At the PET-MAD-S 1.6 (machine-learned potential) level, Lu6O3N2 [C2/m, No. 12] (+1.5% isotropic strain within the (100) plane) shows a cell volume per atom of 14.9 Å³/atom. According to PET-OMat-S (machine-learned potential), Sr4BiSbBr2 [P2_1/m, No. 11] has a cell volume per atom of 38.4 Å³/atom. At the MACE-MPA-0 (machine-learned potential) level, V3NP [I4/mcm, No. 140] shows a cell volume per atom of 11.6 Å³/atom. At the r2SCAN+D3(BJ) level, NaAs3O4I2 [Amm2, No. 38] shows a cell volume per atom of 17.3 Å³/atom. According to rVV10, C2H18CdN2O12S2 [P-1, No. 2] (under 0.5 GPa pressure) has a cell volume per atom of 8.9 Å³/atom. Experimentally, C2H18CdN2O12S2 (P-1) at ambient pressure has a volume of 9.09 Å³/atom (293 K, diffraction). According to r2SCAN+SOC, the hafnium rhodium indium silicide HfRh4In2Si [P4/mmm, No. 123] (-2% isotropic strain within the (001) plane) has a cell volume per atom of 15.4 Å³/atom. At the PET-OMAD-S (machine-learned potential) level, Ge3Si6C [R3m, No. 160] shows a cell volume per atom of 18.6 Å³/atom. According to PET-OMat-S (machine-learned potential), the lanthanum gold aluminum germanide La2Au3Al4Ge [P-4m2, No. 115] (-3% axial strain in the [100] direction) has a cell volume per atom of 20.7 Å³/atom. According to r2SCAN+D4, Cs2UO2Cl4 [C2/m, No. 12] has a cell volume per atom of 29.1 Å³/atom. Measurements on it find a volume of 29.24 Å³/atom (diffraction). According to r2SCAN+D3(BJ)-ATM, V2CSb [P6_3/mmc, No. 194] has a cell volume per atom of 13.4 Å³/atom. At the r2SCAN level, the copper germanide Cu2Ge [P4/nmm, No. 129] shows a cell volume per atom of 13.6 Å³/atom. According to MACE-MPA-0 (machine-learned potential), the titanium tantalum vanadium carbide Ti2TaV3C4 [P-3m1, No. 164] (under 4 GPa pressure) has a cell volume per atom of 11.5 Å³/atom.